Simulation summary

PBE run on tin nitride (I-43d, #220) finished: K_0 = 81 GPa; vs measured: Sn3N4 (γ, spinel, Fd-3m): bulk modulus = 149 GPa (equation of state)
GFN1-xTB (tight binding) run on ordered Ge0.375Si0.625 (Amm2, #38) (remark: without LO-TO splitting) finished: maximum zone-center phonon frequency (no LO-TO splitting) = 436 1/cm
r²SCAN run on Ca2SSe (P-6m2) finished: lowest zone-center optical phonon frequency (negative if imaginary) = 103.0 1/cm
PBEsol run on Al2FeLa3O9 (P4/mmm, #123), 8 GPa (remark: doubtful: the k-mesh, or the interpolation on it, may be too coarse) finished: magnetization M = 0.2 Bohr magnetons per atom
LDA run on AgZr2 (I4/mmm, #139), 1.5 GPa finished: density of states N(E) averaged over approximately E_F ± 0.2 eV = 0.657 states/eV per atom, average Fermi velocity = 4.222 10⁵ m/s
PET-OMat-S (machine-learned potential) run on Ti3Nb2VN6 (Amm2) finished: Hill-averaged shear modulus G_H = 138.2 GPa, Young's modulus E in the Hill approximation = 355.9 GPa, Voigt-Reuss-Hill Poisson ratio ν_VRH = 0.288, polycrystalline P-wave velocity = 8.457 km s⁻¹, transverse sound velocity v_t of the polycrystalline aggregate = 4.613 km s⁻¹, Θ_D (elastic) = 713.4 K
MACE-MPA-0 (machine-learned potential) run on Pt3PdGeSi3 (Pm) finished: K_0 = 169 GPa
PBE run on BaYbPBr (R3m), -3.6% uniaxial strain along [0001] (remark: 4f levels left out) finished: computed lowest direct band-gap energy E_dir = 1.442 eV
LAK run on SnCdCu2O4 (P-3m1, #164) (remark: doubtful: the average over energy may be far from the value at the Fermi level itself, and can even change the other way) finished: density of states N(E) averaged over approximately E_F ± 0.2 eV = 0.548 states/eV per atom
PBE+D3(BJ) run on Sn2In2Ag (I4mm, #107), (001) in-plane biaxial strain of -1.5% finished: computed band gap E_g = 0.0 eV
PET-OMat-S (machine-learned potential) run on L12 Ag3Au finished: Hill-averaged shear modulus G_H = 23.43 GPa, Young's modulus E in the Hill approximation = 65.04 GPa, second-order elastic constant C11 = 113.6 GPa, second-order elastic constant C12 = 88.06 GPa, second-order elastic constant C44 = 35.17 GPa, Voigt-Reuss-Hill Poisson ratio ν_VRH = 0.388
MEAM (force field) run on wurtzite AlN (P63mc), +3.38% shear strain between [1-100] and [0001] finished: strain energy = 2.544 meV/atom, shearing stress (τ) = 2.291 GPa
LDA run on Mg3SeTe2 (I-4m2) finished: formation enthalpy = -1.0 eV atom⁻¹
GFN1-xTB (tight binding) run on Ga4P2AsSb (Pmm2) finished: Hill-averaged shear modulus G_H = 31.53 GPa, Young's modulus E in the Hill approximation = 81.03 GPa
GFN1-xTB (tight binding) run on wurtzite InN (P63mc), -0.75% biaxial strain in the (0001) plane finished: average volume per atom = 17 Å³ per atom; vs measured: unstrained InN (P63mc): volume = 15.39 Å³/atom (diffraction)
PBEsol run on InGaN2 (P3m1), +1% biaxial strain in the (0001) plane finished: strain energy = 2.090 meV/atom, avg. in-plane stress (+ = tension) = 2.906 GPa
PBEsol run on Bi2SeTe2, two-dimensional crystal (remark: doubtful) finished: CBM depth below vacuum = 4.4 eV
PBEsol run on NbVLiNaS6 (R3, #146) finished: harmonic mean of the directional hole effective masses = 0.845 m_0
PBE run on CoMnOS (Cm, #8), -1% [010] uniaxial strain finished: magnetization M = 0.0 Bohr magnetons per atom
PET-OMat-S (machine-learned potential) run on ordered GaP0.2As0.8 (R3m, #160) finished: second-order elastic constant C44 = 35.47 GPa, Voigt-Reuss-Hill Poisson ratio ν_VRH = 0.237, Vickers hardness (empirical model) = 6.026 GPa, polycrystalline P-wave velocity = 4.881 km s⁻¹, transverse sound velocity v_t of the polycrystalline aggregate = 2.866 km s⁻¹, Θ_D (elastic) = 331.6 K
LDA (VWN) run on VHfSe4 (P2/m, #10) finished: density of states N(E) averaged over approximately E_F ± 0.2 eV = 0.561 states/eV per atom, spin polarization near E_F = 51.57 %, largest local magnetic moment (spin contribution) = 0.941 μ_B
HSE06 run on carbon, two-dimensional crystal, uniaxial strain ε_yy = +0.5%, y in-plane and ⊥ shortest lattice vector (remark: doubtful) finished: work function Φ = 4.3 eV
PET-OMat-S (machine-learned potential) run on LaLuO3 (P3m1), +1.5% uniaxial strain along [11-20] (remark: without LO-TO splitting) finished: maximum zone-center phonon frequency (no LO-TO splitting) = 516 1/cm
LDA run on InGaAl2O6 (Cm) finished: effective mass of electrons = 0.31 m_0